r2SCAN+rVV10 gives Pd1 Sn4 (space group Ccce, orthorhombic) a volume of 23.8 Å3/atom. Measurements on it find a volume of 23.55 Å³/atom (diffraction). LDA gives Ag1 Cs2 F6 Pd1 (space group Fm-3m, cubic) a volume of 15.9 Å3/atom. GGA-PBE gives C1 Ga2 Mn1 Ta3 (space group Fd-3m, cubic) a volume of 14.1 Å3/atom. GGA-PBEsol gives Co1 Ni1 Si6 Ti1 (space group P3m1, trigonal) (+1% uniaxial strain along [1-100]) a volume of 13.9 Å3/atom. GGA-PBEsol predicts that Ca2TiVO6 (space group P4/mmm) has a volume of 11.0 Å3/atom. Stillinger-Weber (force field) predicts that ordered Hg0.5Zn0.5S0.5Se0.5 (space group R3m, rhombohedral) has a volume of 23.8 Å3/atom. PET-OMAD-S (machine-learned potential) gives tungsten trioxide (space group P4/nmm, tetragonal) a volume of 13.9 Å3/atom. Experiment gives it a volume of 13.83 Å³/atom (diffraction). GGA-PBE predicts that L12 TiPd3 has a volume of 15.1 Å3/atom. As measured, it has a volume of 13.94 Å³/atom (diffraction). GGA-PBEsol predicts that As5 Ga1 In5 N1 (space group Cm, monoclinic) (+0.75% uniaxial strain along [001]) has a volume of 24.8 Å3/atom. PET-MAD-S 1.6 (machine-learned potential) predicts that Al2 Ga2 N3 Sb1 (space group Pm, monoclinic) (-2.25% biaxial strain in the (001) plane) has a volume of 14.3 Å3/atom. revPBE gives Mg4SnSiO8 (space group P3m1) a volume of 12.2 Å3/atom. GGA-PBEsol gives SnGeO4 (space group P21/c) (-1.6% biaxial strain in the (001) plane) a volume of 9.7 Å3/atom. SevenNet-0 (machine-learned potential) predicts that ordered GaP0.25As0.75 (space group Cm, monoclinic) has a volume of 22.9 Å3/atom. MACE-MPA-0 (machine-learned potential) predicts that ordered Mg0.5Zn0.5O (space group P3m1, trigonal) (-0.8% biaxial strain in the (0001) plane) has a volume of 12.2 Å3/atom. PET-OMat-S (machine-learned potential) predicts that La5 O9 Sc1 (space group P3m1, trigonal) has a volume of 15.8 Å3/atom. PBE+U+D3(BJ) gives Mg5 O6 Zn1 (space group P4/mmm, tetragonal) a volume of 9.4 Å3/atom.